At the PBEsol level, tetragonal Al$_{2}$TiTa (P4/mmm, No. 123) (1/1 superlattice) shows a density of 7.300 g/cm³, a mean distance to the nearest neighbour of 2.807 Å, a lattice constant a of 2.807 Å, a lattice constant c of 8.164 Å, a mean distance from Ti to its 12 nearest neighbours of 2.821 Å and a mean distance from Ta to its 12 nearest neighbours of 2.846 Å.

According to r2SCAN, rhombohedral ordered CdS$_{0.5}$Te$_{0.5}$ (R$\bar{3}$m, No. 166) has a density of 6.594 g/cm³, a mean distance to the nearest neighbour of 2.846 Å, a lattice constant a of 4.079 Å, a lattice constant c of 20.16 Å and a mean distance from the Cd site to its 6 nearest neighbours of 2.896 Å.

According to PBEsol, hexagonal HfMoTiC (P6$_{3}$mc, No. 186) has a density of 9.464 g/cm³, a mean distance to the nearest neighbour of 2.328 Å, a lattice constant a of 3.020 Å, a lattice constant c of 14.85 Å and a mean distance from the Hf site to its 12 nearest neighbours of 3.052 Å.

At the PBEsol level, hexagonal TiAl (P6$_{3}$/mmc, No. 194) shows a density of 3.812 g/cm³, a mean distance to the nearest neighbour of 2.832 Å, a lattice constant a of 2.861 Å, a lattice constant c of 9.200 Å and a mean distance from the Ti site to its 12 nearest neighbours of 2.846 Å. In the lab, TiAl (P4/mmm) shows a density of 3.9 g/cm³.

According to PBEsol, MgPd3 (I4/mmm) has a density of 9.537 g/cm³, a mean distance to the nearest neighbour of 2.756 Å, a lattice constant a of 3.937 Å, a lattice constant c of 7.717 Å and a mean distance from the Mg site to its 12 nearest neighbours of 2.766 Å.

At the PBEsol level, tetragonal Co$_{2}$RhMo (P4/mmm, No. 123) shows a density of 10.87 g/cm³, a mean distance to the nearest neighbour of 2.567 Å, a lattice constant a of 3.673 Å, a lattice constant c of 3.586 Å and a mean distance from the Mo site to its 12 nearest neighbours of 2.577 Å.

At the PBEsol level, V2AlC MAX phase (P63/mmc) shows a density of 5.003 g/cm³, a mean distance to the nearest neighbour of 2.177 Å, a lattice constant a of 2.879 Å, a lattice constant c of 13.03 Å and a mean distance from the V site to its 3 nearest neighbours of 1.997 Å. In the lab, it shows a density of 4.87 g/cm³ (theoretical density from lattice parameters) and a = 2.91, c = 13.14 Å (powder, XRD).

At the PBEsol level, chalcopyrite AlCuS$_{2}$ shows a density of 3.552 g/cm³, a mean distance to the nearest neighbour of 2.269 Å, a lattice constant a of 5.258 Å, a lattice constant c of 10.46 Å and a mean distance from the Al site to its 4 nearest neighbours of 2.266 Å. Measurements on it find a density of 3.47 g/cm³ (chalcopyrite) and a = 5.323 Å.

At the PBEsol level, BaSrTe2 (P4/mmm) shows a density of 5.084 g/cm³, a mean distance to the nearest neighbour of 3.397 Å, a mean distance from Ba to its 6 nearest neighbours of 3.397 Å and a mean distance from Sr to its 6 nearest neighbours of 3.397 Å.

According to PBEsol, CsCl-type PbLi has a density of 8.210 g/cm³, a mean distance to the nearest neighbour of 3.041 Å, a lattice constant a of 3.512 Å and a mean distance from the Pb site to its 8 nearest neighbours of 3.041 Å. As measured, it has a = 3.529 Å (CsCl (B2) type, powder, X-ray diffraction).

According to PBEsol, zinc-blende CdS (-2.4% equibiaxial strain in (001)) has a density of 4.901 g/cm³, a mean distance to the nearest neighbour of 2.516 Å, a shortest distance from S to its first shell of neighbours of 2.516 Å, a longest distance from S to its first shell of neighbours of 2.516 Å and a strain normal to the (001) plane of 3.483 %. Experimentally, unstrained CdS (cubic, F-43m) has a density of 4.82 g/cm³.

According to PBEsol, trigonal Cd$_{2}$SrP$_{2}$ (P$\bar{3}$m1, No. 164) has a density of 5.363 g/cm³, a mean distance to the nearest neighbour of 2.712 Å, a lattice constant a of 4.314 Å, a lattice constant c of 7.191 Å and a mean distance from the Cd site to its 4 nearest neighbours of 2.653 Å. In experiments on it, a = 4.338 Å (powder, Guinier X-ray diffraction).